- orthorhombic LaNbO₄ (lanthanum niobium oxide) (No. 36): DFT-PBEsol atomic volume 13.4 Å³/atom [experimental value: LaNbO4 (C2/c): volume = 13.85 Å³/atom (diffraction)]
- tetragonal Zn₅In₂Se₈ (zinc indium selenide) (No. 119): PET-OMAD-S+D3(BJ) (machine-learned potential) atomic volume 23.4 Å³/atom
- SrRhBi (P21/m): DFT-PBEsol atomic volume 28.9 Å³/atom
- triclinic Ag₇Al₃ intermetallic (No. 2): DFT-PBEsol atomic volume 16.1 Å³/atom